First-principles data

| formula | symmetry | case | experiment | functional | remark | result |
|---|---|---|---|---|---|---|
| bcc K | - | (001) surface, film thickness 10.4 Å | K (Im-3m): mean surface energy 0.12 J/m² | r2SCAN+rVV10 | doubtful: it includes the strain energy of another functional's geometry | surface energy 0.14 J/m² |
| CuCd<sub>2</sub>GaS<sub>4</sub> | I-42m, no. 121 | copper-site magnesium, 1 out of 5 | - | GGA-PBE | - | substitution energy -1.12 eV |
| geikielite (MgTiO<sub>3</sub>) | R-3, no. 148 | (0001) surface, film thickness 4.6 Å | - | GGA-PBEsol | - | surface energy 1.16 J/m² |
| IrNiSi | P-62m, no. 189 | - | - | PET-OMat-S (machine-learned potential) | - | volume 12.4 Å³ per atom |
| GaAl<sub>2</sub>N<sub>3</sub> | - | (010)-oriented slab, film thickness ~14 Å, {110}-oriented with respect to the parent cubic axes, Y in place of the outermost Al | - | DFT-LDA | - | calculated band gap 1.17 eV |
| ZrHfO<sub>4</sub> | P-4m2, no. 115 | - | - | GGA-PBE | - | lattice constant a 3.612 Å; lattice constant c 5.262 Å |
| Hf<sub>8</sub>N<sub>5</sub> | P-4m2, no. 115 | nitrogen-site phosphorus (site 3 of 4), 1 out of 10 | - | r2SCAN+rVV10 | - | density of states within about 0.4 eV of the Fermi level 0.434 states/eV per atom |
| HfTiO4 | P21/m | (010) surface, 7.3 Å film | HfTiO4 (orthorhombic, Pbcn): optical gap 3.42 eV (nanostructure, nanocrystalline sputtered film, allowed indirect transition, optical transmission) | HSEsol | - | calculated band gap 5.03 eV |
| Si4C3Ge | Amm2 | neutral Ge vacancy, 32-atom cell | - | r2SCAN meta-GGA | - | density of states within about 0.4 eV of the Fermi level 0.094 states/eV per atom |
| CaZn2Sb2 | P-3m1 | - | a = 4.434, c = 7.449 Å (trigonal CaAl2Si2 type, 173 K, single crystal x-ray diffraction) | GGA-PBE | - | lattice constant a 4.495 Å; lattice constant c 7.477 Å |
| cattierite (CoS<sub>2</sub>) | - | (001) surface, film thickness 8.1 Å | - | GGA-PBE | - | density of states within about 0.2 eV of the Fermi level 0.466 states/eV per atom; spin polarisation near the Fermi level -12.84 %; largest spin moment on one atom 0.392 μB |
| Cd<sub>2</sub>ZnS<sub>2</sub>Se | I-4m2, no. 119 | - | - | vdW-DF-cx | doubtful: it includes the strain energy of another functional's geometry | formation energy -0.67 eV per atom |
| TaNbC2 | P4/mmm | - | - | PET-MAD-S 1.6 (machine-learned potential) | - | bulk modulus 237 GPa |
| WMoSSe<sub>3</sub> | Pmn2<sub>1</sub>, no. 31 | neutral antisite molybdenum on the sulfur sublattice, 24 atoms per supercell | - | vdW-DF-cx | - | net spin moment of the cell 2 μB; largest spin moment on one atom 1.743 μB |
| Al2GaInSb4 | P1, No. 1 | lead at the indium position, 1/4 substitution | - | MACE-MPA-0 (machine-learned potential) | - | substitution energy 0.65 eV |
| CoFe | Cmmm, no. 65 | (010) surface, film thickness 6.0 Å | - | DFT-LDA | doubtful: it includes the strain energy of another functional's geometry | surface energy 2.87 J/m² |